Simulation summary

HSE06@PBE gives Mo1 Te4 W1 (C2/m, no. 12) (uniaxial [010] strain of -0.75%) a computed E_g (direct) of 1.371 eV.
GGA-PBE predicts that O6 Pb2 Ta1 Ti1 (P4/mmm, no. 123) has a cell volume per atom of 13 Å³ per atom.
GGA-PBE gives O9 Pb3 Ti2 Zr1 (Cmm2, no. 35) a computed band gap E_g of 2.2 eV.
GGA-PBE gives α′-CoFe (+2.4% axial strain along [001] at fixed cross-section) a mean NN distance of 2.488 Å, a minimum first-shell distance around Fe of 2.488 Å and a distance from iron to the furthest atom in its first coordination sphere of 2.488 Å.
Measurements on unstrained TiO2 (rutile, P42/mnm) find a highest zone-centre phonon of 826 cm⁻¹ (Raman-active B2g mode). DFT-LDA gives rutile titanium dioxide (+3% biaxial strain parallel to (110)) (remark: without LO-TO splitting) a top zone-centre optical mode of 775 cm^-1.
EAM (force field) gives Ag3 Au1 (Cmmm, no. 65) (remark: without LO-TO splitting) a top zone-centre optical mode of 182 cm^-1.
In the lab, GaP (sphalerite, F-43m) shows a Debye temperature of 446 K. DFT-LDA predicts that wurtzite gallium phosphide (P63mc, no. 186) has a Debye temperature from elastic constants of 443.1 K.
GGA-PBEsol predicts that Al1 As1 Ga1 P1 (Pmm2, no. 25) (uniaxial [010] strain of -1.6%) has a distance from phosphorus to the furthest atom in its first coordination sphere of 2.378 Å and an average lateral strain of 0.393 %.
PET-OMat-S (machine-learned potential) gives MgSnN2 (P3m1) (on the lattice of MgGeN2) a modulus of rigidity (Hill average) of 50.24 GPa, a VRH-averaged elastic modulus E of 139.9 GPa, a C11 of 311.5 GPa, a C12 of 196.6 GPa, a C13 of 157.5 GPa and a C33 of 314.7 GPa.
Measurements on Ta (Im-3m) find a volume of 18.01 Å³/atom (diffraction). revPBE predicts that Ta (Im-3m) has a cell volume per atom of 19 Å³ per atom.
PET-MAD-S 1.6 (machine-learned potential) gives C5 Hf2 Ta3 (R-3m, no. 166) a C44 of 200.8 GPa, a Hill-averaged Poisson ratio of 0.239, a polycrystalline P-wave velocity of 5.746 km/s, an aggregate shear-wave velocity V_S of 3.365 km/s and a Debye temperature from elastic constants of 490.4 K.
Experiment gives CsPbBr3 (Pm-3m) a volume of 40.45 Å³/atom (diffraction). GGA-PBE predicts that cubic cesium lead bromide has a cell volume per atom of 43 Å³ per atom.
SevenNet-l3i5 (machine-learned potential) gives Ag2 F5 Na3 (R-3m, no. 166) a ΔH_f of -2.1 eV per atom.
DFT-LDA predicts that beta-Si3N4 (P63/m) (-1.5% uniaxial strain along [0001], other dimensions held) has a hole conductivity effective mass (directional harmonic mean) of 0.992 m₀.
As measured, Si (Ia-3) at ambient pressure has a band gap of 0.03 eV (far-infrared transmission). WC gives Si (Ia-3) (at 3 GPa) a computed band gap E_g of 0.0 eV.
PET-OMAD-S (machine-learned potential) predicts that HfZrCN (R3m) (+1% biaxial strain in the (0001) plane) has a cell volume per atom of 12 Å³ per atom.